Calculated properties

[PBEsol] SrB2S4 in I4/m: lowest optical phonon at the zone centre (negative if imaginary) = -85.13 cm⁻¹
[PBEsol] HfZr2GeS8 in C222: hole mass (harmonic mean over directions) = 0.665 m_e
[PBEsol] Zn₂Li₂Sr₃Sb₄ in P3̄m1, no. 164: lowest optical phonon at the zone centre (negative if imaginary) = 22.69 cm⁻¹
[LDA] Fe₄ReV in F4̄3m, no. 216, -2% biaxial strain in the (001) plane: volume = 10.8 Å³ per atom
[PBEsol] PdFeOTe in Pmmn, spins parallel: volume = 15.5 Å³ per atom
[r2SCAN] Al2B4PAs5 in Cm: lattice constant a = 13.06 Å, lattice constant b = 3.533 Å, lattice constant c = 8.728 Å, density = 4.310 g/cm³, mean distance to the nearest neighbour = 2.119 Å, β of the conventional cell = 105.9 °
[HSE06] Pt₃SSe₃Te₂ in Cm, no. 8, +2% biaxial strain in the (001) plane: theoretical band gap = 0.00 eV
[MACE-MPA-0 (machine-learned potential)] Al₄Ga₂P₃Sb₃ in P4̄m2, no. 115: volume = 24.8 Å³ per atom
[PBEsol] cubic PbCsBr₃ in Pm3̄m, no. 221: hole mass (harmonic mean over directions) = 0.131 m_e [measured: PbCsBr3 (Pnma): hole mass = 0.24 m_e (single crystal, angle-resolved photoelectron spectroscopy)]
[PET-MAD-S 1.6 (machine-learned potential)] spinel TiS₂, -0.8% uniaxial strain along [001]: volume = 19.5 Å³ per atom [measured: unstrained TiS2 (C2/m): volume = 39.12 Å³/atom (diffraction)]
[GAM] zinc blende ZnPo: theoretical band gap = 0.00 eV
[HSE12] Al₂AuPd₆ in Fmmm, no. 69: volume = 14.9 Å³ per atom
[vdW-DF-C09] FeKO₆Cl in P312, no. 149, at 5 GPa: largest spin moment on one atom = 1.566 μB
[LDA] CBrN in P4/nmm, no. 129, at 1 GPa: theoretical band gap = 4.74 eV
[PET-MAD-S 1.6 (machine-learned potential)] Cu₃TlSe₂ in C2/m, no. 12: volume = 19.7 Å³ per atom
[HSE06] NaCs₂NF₆ in Fm3̄m, no. 225: theoretical smallest direct gap = 4.300 eV
[HSE06] Zn₁₀PtNi in Imm2, no. 44: density of states within about 0.4 eV of the Fermi level = 0.233 states/eV per atom
[r2SCAN] TaNb2MoC4 in Cm, +3.6% shear strain between [100] and [010]: mean distance to the nearest neighbour = 2.177 Å, shortest distance from Nb to its first shell of neighbours = 2.171 Å, longest distance from Nb to its first shell of neighbours = 2.331 Å
[r2SCAN+D3(BJ)-ATM] VRb₃Te₄ in I4̄3m, no. 217: volume = 40.9 Å³ per atom
[HSE06] 27H-SiC in P3m1, +0.5% uniaxial strain along [11-20]: theoretical band gap = 2.80 eV [measured: unstrained SiC (P63mc): band gap = 3.33 eV (optical)]
[SevenNet-l3i5 (machine-learned potential)] YbTlF₃ in Pm3̄m, no. 221: volume = 17.7 Å³ per atom
[HSE06] TiZnCdSe₄ in I4̄, no. 82 (remark: doubtful): mean electron effective mass = 0.64 electron masses
[PET-OMat-S (machine-learned potential)] ZnRu₄Ta₃ in R3̄m, no. 166: formation energy = -0.40 eV per atom
[AM05] Ga₂CaTe₄ in Cccm, no. 66: volume = 31.2 Å³ per atom
[mBEEF] AlZnMg₆ in P4/mmm, no. 123: density of states within about 0.2 eV of the Fermi level = 0.372 states/eV per atom
[r2SCAN] CuAuBa₂As₂ in P6̄m2, no. 187: lattice constant a = 4.475 Å, lattice constant c = 9.158 Å, density = 7.162 g/cm³, mean distance to the nearest neighbour = 2.868 Å, shortest distance from Ba to its first shell of neighbours = 3.436 Å, longest distance from Ba to its first shell of neighbours = 3.468 Å
[PBEsol] GaAlLi₂K₄P₄ in I222, no. 23, at 4 GPa: hole mass (harmonic mean over directions) = 0.889 m_e
[r2SCAN] Sr3TiFe2O9 in P4/mmm, +1.6% uniaxial strain along [110]: density of states within about 0.4 eV of the Fermi level = 0.111 states/eV per atom, spin polarisation near the Fermi level = 29.07 %, largest spin moment on one atom = 3.417 μB, energy relative to the unstrained cell = 2.335 meV/atom, uniaxial stress, positive in tension = 4.282 GPa
[r2SCAN+D4] GaIn₂As₃ in Immm, no. 71: density of states within about 0.2 eV of the Fermi level = 0.544 states/eV per atom
[PET-OMAD-S (machine-learned potential)] YZr2N3 in I4/mmm: volume = 12.5 Å³ per atom
[GLLB-SC] CdHgZn2Te4 in Pm, +1.2% biaxial strain in the (001) plane: mean electron effective mass = 0.05 electron masses
[PBEsol+SOC] CrCs₂ClBr₅ in I4mm, no. 107: density of states within about 0.2 eV of the Fermi level = 1.000 states/eV per atom, largest spin moment on one atom = 2.472 μB, largest orbital moment on one atom, in size = 0.026 μB